DFT results

Ni₄Si₈H (Amm2), spin-paired calculation | r2SCAN meta-GGA | atomic volume 13 Å^3/atom
RhCu₂Be₂ intermetallic (I4/mmm) | r2SCAN meta-GGA | atomic volume 10 Å^3/atom
Hf2Sb3Te (P4/nmm) | r2SCAN+rVV10 | atomic volume 24 Å^3/atom
Na₂CdO₂ (sodium cadmium oxide) (I4/mmm) | r2SCAN+rVV10 | atomic volume 15 Å^3/atom
β-MgSO₄ | r2SCAN meta-GGA | atomic volume 11 Å^3/atom; vs measured: volume 11.35 Å³/atom (293 K, diffraction)
Na₃YBr₆ (sodium yttrium bromide) (P2₁/c) | r2SCAN+rVV10 | atomic volume 29 Å^3/atom
C11H6O10 (P21/c) | r2SCAN meta-GGA | atomic volume 12 Å^3/atom
CuCdI3 (R-3m) | optB86b-vdW | atomic volume 32 Å^3/atom
SrHCl (P4/nmm) | r2SCAN meta-GGA | atomic volume 20 Å^3/atom; vs measured: volume 19.50 Å³/atom (diffraction)
LaPtPb intermetallic (P6̄2m) | r2SCAN+rVV10 | atomic volume 25 Å^3/atom
Pt₄Si (platinum silicide) (I4/mcm) | r2SCAN meta-GGA | atomic volume 15 Å^3/atom
LiBe₄AlN₄ (lithium beryllium aluminum nitride) (P3̄m1) | r2SCAN meta-GGA | atomic volume 7 Å^3/atom